First-principles data

DFT (PBEsol) predicts that NbTiBa₂O₆ (P4/mmm, no. 123) has a density of states within about 0.2 eV of the Fermi energy of 0.205 states/eV per atom.

DFT (LDA) gives ZnCd3Se4 (I-42m) (-2.4% uniaxial strain along [110]) a strain energy E_s of 1.539 meV atom⁻¹ and an applied uniaxial stress (σ > 0 for tension) of -0.941 GPa.

DFT (PBEsol) predicts that hexagonal diamond silicon has a minimum optical phonon frequency ω_min at the Γ point (imaginary modes negative) of 94.28 cm-1.

r2SCAN+D4 gives InNaBr₄ (P3m1, no. 156) a minimum optical phonon frequency ω_min at the Γ point (imaginary modes negative) of 36.76 cm-1.

DFT (PBEsol) gives LaScO3 (P-3m1) (remark: doubtful: it includes the strain energy of another functional's geometry) a formation energy from the elements of -3.39 eV atom⁻¹.

Experimentally, KO4Cl (orthorhombic, Pnma) has a density of 2.524 g/cm³ (284 K, listed as specific gravity). DFT (PBEsol) gives KO₄Cl (I4₁/a, no. 88) a density of 2.546 g cm⁻³, an average distance from each atom to its closest neighbor of 1.693 angstrom, a lattice parameter along the a axis of 5.248 angstrom, a c-axis length of 13.12 angstrom and an average Cl-site bond length (4 nearest neighbors) of 1.462 angstrom.

DFT (PBE) predicts that CoCu (C2/m) (-0.8% uniaxial strain along [100]) has a longest Cu–neighbour distance in the first coordination sphere of 2.675 angstrom and an average Poisson strain of 0.325 %.

PBEsol+D3 predicts that Ga₃P₂As (P3m1, no. 156) has a formation energy from the elements of -0.36 eV atom⁻¹.

AM05 predicts that Zr₂BiLiO₆ (P4/mmm, no. 123) has a volume per atom of 13.7 Å3/atom.

DFT (PBEsol) gives a 2D sheet of MoW₂Ti₂S₁₀ (with the lattice vectors of Nb₂W₂MoS₁₀) a work function of 6.05 eV.

In the lab, unstrained AlN (wurtzite, P63mc) shows a band gap of 6.28 eV (300 K). DFT (PBE) predicts that aluminum nitride (AlN) (uniaxial [0001] strain of +0.8%) has a calculated minimum direct band gap of 4.005 eV.

RPBE predicts that Sn₂Ni₂La (I4/mmm, no. 139) has a density of states within about 0.2 eV of the Fermi energy of 0.809 states/eV per atom.

r2SCAN+rVV10 gives Co₈NbTa₂Ti (R3m, no. 160) (uniaxial [0001] strain of -1.6%) a density of states within about 0.4 eV of the Fermi energy of 1.097 states/eV per atom, a degree of spin polarisation around E_F of 0.40 % and a largest single-site spin moment (m_max) of 1.469 μ_B.

DFT (PBEsol) gives willemite-II Si3N4 (I-43d) (+2% uniaxial strain along [111], other dimensions held) an average distance from each atom to its closest neighbor of 1.753 angstrom, a smallest first-neighbour distance of nitrogen of 1.752 angstrom and a longest N–neighbour distance in the first coordination sphere of 1.765 angstrom.

DFT (PBE) gives YNbO4 (P21) a conduction-band effective mass of 1.51 m₀.

DFT (PBE) gives Ga2AlAs3 (I-4m2) (+3% uniaxial strain along [110]) a strain energy E_s of 4.928 meV atom⁻¹ and an applied uniaxial stress (σ > 0 for tension) of 2.320 GPa.

DFT (PBEsol) gives CuAgLa₂As₄ (P4̄m2, no. 115) a formation energy from the elements of -0.83 eV atom⁻¹.

DFT (PBEsol) predicts that RuZrBa₂O₆ (P4/mmm, no. 123) (with the lattice vectors of Sr₂ZrRuO₆) (remark: doubtful: a missing or small moment may come from starting with too little spin, or none) has a net magnetic moment μ of 0.03 μ_B/atom.

As measured, LuH2 (Fm-3m) has a volume of 10.62 Å³/atom (diffraction). PET-OMAD-S (machine-learned potential) gives fluorite-type lutetium dihydride (Fm3̄m, no. 225) a volume per atom of 10.2 Å3/atom.

DFT (LDA) gives W₂S₃Se (P3m1, no. 156) (remark: doubtful: it includes the strain energy of another functional's geometry) a formation energy from the elements of -0.91 eV atom⁻¹.

In experiments on LiHg (Pm-3m), the volume is 17.76 Å³/atom (diffraction). r2SCAN+D3(BJ) predicts that CsCl-type LiHg (Pm-3m) has a volume per atom of 17.4 Å3/atom.

HSE06@PBE gives Si2N2O (Cmc21) (-3% biaxial strain in the (001) plane, other dimensions held) a calculated E_g of 6.98 eV.

WC gives Mn₃Se₂ (P4mm, no. 99) ([100]–[001] shear strain: +6.75%) a density of states within about 0.2 eV of the Fermi energy of 0.906 states/eV per atom, a degree of spin polarisation around E_F of -22.07 % and a largest single-site spin moment (m_max) of 3.136 μ_B.

GFN1-xTB (tight binding) predicts that B₆As₅N (P31m, no. 157) (remark: without LO-TO splitting) has a maximum zone-center phonon frequency (no LO-TO splitting) of 796 cm-1.

PET-OMat-S (machine-learned potential) gives PtCoNi6 (P4/mmm) (remark: without LO-TO splitting) a maximum zone-center phonon frequency (no LO-TO splitting) of 270 cm-1.

AM05 gives Sn₅Li₁₃ (P3̄m1, no. 164) (at 9 gigapascals) a density of states within about 0.4 eV of the Fermi energy of 0.165 states/eV per atom.

rSCAN predicts that ZrSiC₂ (P3m1, no. 156) (ordered P3m1 structure with 38% unlike-atom pairs) has a hole conductivity effective mass (directional harmonic mean) of 0.298 m₀.

DFT (PBEsol) predicts that half-Heusler BiCoHf has a calculated minimum direct band gap of 1.517 eV.

As measured, SnO2 (phase not stated) has a band gap of 3.5 eV (before swift heavy ion irradiation). hybrid DFT (HSE06) predicts that tin dioxide (SnO₂) (P3₂21, no. 154) has a calculated E_g of 3.35 eV.

PET-MAD-S 1.6 (machine-learned potential) gives Mo₃WTaP₅ (P3m1, no. 156) (-1.6% equibiaxial strain in (101̄0)) a strain energy E_s of 10.07 meV atom⁻¹ and an avg. in-plane stress (+ = tension) of -7.056 GPa.

MACE-MPA-0 (machine-learned potential) gives Ir₃Pd₃GeSi₂ (P6̄, no. 174) (remark: without LO-TO splitting) a maximum zone-center phonon frequency (no LO-TO splitting) of 361 cm-1.

DFT (PBE) gives IrPtGeSi (Pm) (+3.6% biaxial strain in the (001) plane) a calculated E_g of 0.00 eV.